Calculated properties

| Crystal | Symmetry | System | Method | Remark | top zone-centre optical mode [cm⁻¹] | measured |
|---|---|---|---|---|---|---|
| RbS₂Y | R3̄m | - | DFT (PBEsol) | without LO-TO splitting | 269 | - |
| BaRbSb | F4̄3m | - | PET-OMAD-S (machine-learned potential) | without LO-TO splitting | 95 | - |
| AlGaN₂ | R3̄m | - | r2SCAN meta-GGA | without LO-TO splitting | 785 | - |
| C₂GaNiV₄ | P6̄m2 | - | HSE06 hybrid DFT | without LO-TO splitting | 713 | - |
| Be₄CdTe₅ | I4̄m2 | - | HSE06 hybrid DFT | without LO-TO splitting | 522 | - |
| RuCoNiAl3 | P4mm | -1% biaxial strain in the (110) plane | DFT (PBEsol) | without LO-TO splitting | 407 | - |
| ReIn | P6/mmm | - | HISS | without LO-TO splitting | 261 | - |
| LaLuCo2Si2 | Imma | +2.4% uniaxial strain along [100], other dimensions held | r2SCAN meta-GGA | without LO-TO splitting | 391 | - |
| HI₂La | R3m | - | optB88-vdW | without LO-TO splitting | 878 | - |
| Sr4BaO5 | I4/mmm | - | DFT (PBEsol) | without LO-TO splitting | 438 | - |
| Ba₂FN | R3̄m | biaxially strained by +2.4% in the (0001) plane, cell otherwise fixed | DFT (PBEsol) | without LO-TO splitting | 364 | - |
| CdGaAsO | R3m | - | MACE-MPA-0 (machine-learned potential) | without LO-TO splitting | 472 | - |
| HfAg5 | P4/mmm | -1% biaxial strain in the (001) plane | MACE-MPA-0 (machine-learned potential) | without LO-TO splitting | 146 | - |
| La2FeAlO6 | I4/m | +3% biaxial strain in the (001) plane | HISS | not the ground state; without LO-TO splitting | 767 | - |
| ScNiCuZn | F-43m | - | DFT (PBEsol) | without LO-TO splitting | 267 | - |
| YZrIn4 | F-43m | - | PET-MAD-S 1.6 (machine-learned potential) | without LO-TO splitting | 240 | - |
| Al₅Ge₃ | P1 | - | r2SCAN meta-GGA | doubtful: it relaxed to a cell whose proportions differ from the given one's by over 8%; without LO-TO splitting | 389 | - |
| GaInLi₂Te₄ | I4̄ | - | DFT (PBEsol) | without LO-TO splitting | 335 | - |
| AlAuNb | P6₃/mmc | - | DFT-LDA | without LO-TO splitting | 340 | - |
| LaSn₂ | Fd3̄m | - | HSE06 hybrid DFT | without LO-TO splitting | 153 | - |
| HfO₇Si₂V | C2 | under an applied pressure of 1.5 GPa | DFT (PBEsol) | without LO-TO splitting | 1175 | - |
| Bi₂Mg₂Sr | I4/mmm | under biaxial strain of -2% in the (001) plane | SevenNet-l3i5+D3(BJ) (machine-learned potential) | without LO-TO splitting | 231 | - |
| CSi₃ | C2/m | - | DFT (PBEsol) | without LO-TO splitting | 699 | - |
| tetragonal scheelite BiO₄V | - | - | SG4 | without LO-TO splitting | 806 | BiO4V (C2/c): highest zone-centre phonon = 831 cm⁻¹ (295 K, Raman scattering) |